Calculated properties

[GW (G0W0 from PBE)] wurtzite gallium phosphide (space group P6_3mc, no. 186): computed minimum direct band gap = 2.036 eV; vs experimental value: GaP (P63mc): band gap 2.19 eV (nanostructure, film, 10 K, photoluminescence excitation)
[HSE06] HfTiO4 (space group I-4m2), +1% biaxial strain in the (001) plane: computed minimum direct band gap = 4.025 eV
[PBE0@PBE] LiAlO2 (space group P41212), +1.6% biaxial strain in the (001) plane: computed minimum direct band gap = 7.081 eV
[HSE06] ordered Sc0.5Ga0.5N (space group P3m1, no. 156): computed minimum direct band gap = 3.736 eV
[RPBE] Mg2GeSiO6 (space group Cc, no. 9), shear strain of +3% between the [100] and [010] directions: computed minimum direct band gap = 3.942 eV
[optB88-vdW] W4S3Se4Te (space group P3m1, no. 156): computed minimum direct band gap = 0.534 eV
[HSE06@PBE] InGa6AlN8 (space group P-42m, no. 111), -2.4% equibiaxial strain in (001): computed minimum direct band gap = 2.628 eV
[PBE0@PBE] GaTe (gallium telluride), 2D sheet, both in-plane lattice constants changed by -1%: computed minimum direct band gap = 2.740 eV
[GW (G0W0 from PBE)] GeSiO4 (space group P21/c), +2% uniaxial strain along [001]: computed minimum direct band gap = 4.909 eV
[GW (G0W0 from PBE)] BaSrTi2O6 (BST50) (space group Pm, no. 6), uniaxially strained by +3% along [100]: computed minimum direct band gap = 4.072 eV; vs experimental value: BaSrTi2O6 (alloy, Pm-3m): smallest direct gap 3.96 eV (film, optical transmittance)
[HSE06@PBE] Cs3AgO (space group P63/mmc), -1% biaxial strain in the (10-10) plane: computed minimum direct band gap = 2.585 eV
[PBE] BiSb3Se4Te2, 2D sheet: computed minimum direct band gap = 1.136 eV
[GW (G0W0 from PBE)] SnSi3Ge4 (space group P-43m): computed minimum direct band gap = 0.733 eV
[PBE0@PBE] HfSnSi2O8 (space group P2, no. 3), +2% equibiaxial strain in (010): computed minimum direct band gap = 5.670 eV
[PBEsol] ScAlN2 (space group P4/mmm), +1.2% biaxial strain in the (100) plane: computed minimum direct band gap = 0.544 eV
[PBE0] ScInAlN3 (space group P3m1, no. 156): computed minimum direct band gap = 4.247 eV
[HSE06] InGaAlAs3 (space group P3m1, no. 156): computed minimum direct band gap = 0.776 eV
[GW (G0W0 from PBE)] Mg2SO (space group P4/mmm, no. 123), +1% equibiaxial strain in (001): computed minimum direct band gap = 4.612 eV
[GW (G0W0 from PBE)] Ca3S2Se (space group P-6m2, no. 187): computed minimum direct band gap = 4.144 eV
[r2SCAN] ordered Hf0.75Zr0.25O2 (space group P-4m2, no. 115), +1% equibiaxial strain in (100): computed minimum direct band gap = 4.917 eV
[PBE] hexagonal tungsten trioxide (space group P6/mmm, no. 191), under 8 GPa pressure: computed minimum direct band gap = 1.460 eV; vs experimental value: WO3 (P21/c) at ambient pressure: smallest direct gap 3.5 eV (direct optical gap, photoelectrochemical)
[HSE06] MgSrO4 (space group I422): computed minimum direct band gap = 4.763 eV
[LDA] Y2ScInN4 (space group Pmmm, no. 47), shear strain of +6.75% between the [100] and [010] directions: computed minimum direct band gap = 0.369 eV
[BLYP] Ba2HgB2O6 (space group R-3m, no. 166): computed minimum direct band gap = 1.544 eV